Computed values

K2SnAs2 [C2/c], Bi substituting for Sn, 1 in 6 by r²SCAN+D3(BJ) → net spin moment of the cell 1 μB, largest spin moment on one atom 0.105 μB
NbOI2 [P1], neutral niobium vacancy, cell size N_atoms = 32 by rSCAN (remark: doubtful) → computed widest gap near the Fermi level 0.447 eV [measured: NbOI2 (C2): optical gap 1.74 eV (nanostructure, 100 nm, optical absorption)]
CuZn [R-3m], (10-10) surface, 6.0 Å film by DFT-PBEsol → work function 4.5 eV
Al2Ga2AsP3 [Pm] by r²SCAN+D3(BJ) (remark: doubtful: it includes the strain energy of another functional's geometry) → energy of formation -0.6 eV per atom